DFT results

tetragonal SiS2 [I-42d] (-0.75% biaxial strain in the (001) plane) was studied in GW (G₀W₀@PBE), where its calculated band gap equals 4.01 eV.

I2 P1 Pb1 Y1 [P6̄m2] (at 6 GPa) was studied in HSE06 hybrid DFT, where its calculated band gap equals 0.42 eV.

Within DFT-LDA, Bi6 Se5 Te1 [P3m1] (-1% isotropic strain within the (0001) plane) is found to have a calculated band gap of 0.00 eV.

ScAlO3 [R32] (+2% uniaxial strain along [0001]) was studied in GLLB-SC, where its calculated band gap equals 7.85 eV.

InTe [P-6m2] was studied in PBE+D4, where its calculated band gap equals 0.19 eV. In experiments on InTe (I4/mcm), the band gap is 0.22 eV (polycrystal, optical absorption).

Lu1 O4 Ta1 [P4̄m2] was studied in GW (G₀W₀@PBE) (remark: doubtful), where its calculated band gap equals 2.26 eV.

As4 C1 Zr4 [I4/mmm] (+4.5% isotropic strain within the (001) plane) was studied in DFT-LDA, where its calculated band gap equals 0.00 eV.

Cu1 Pd1 Sn8 [C222] (-1.2% axial strain in the [100] direction) was studied in DFT (PBE), where its calculated band gap equals 0.00 eV.

Within DFT (PBEsol), Al3BAs4 [R3m] is found to have a calculated band gap of 0.56 eV.

Ge3 Si3 Ta1 W2 [Cm] was studied in DFT (PBEsol), where its calculated band gap equals 0.00 eV.

Within HSE06@PBE, wurtzite CdTe is found to have a calculated band gap of 1.50 eV. In experiments on CdTe (wurtzite, P63mc), the band gap is 1.53 eV (nanostructure, micro-photoluminescence).

Within HSE06@PBE, Al3GaO6 [R32] is found to have a calculated band gap of 6.71 eV. As measured, Al3GaO6 (alloy, R-3c) has a band gap of 7.88 eV (film, XPS energy-loss onset).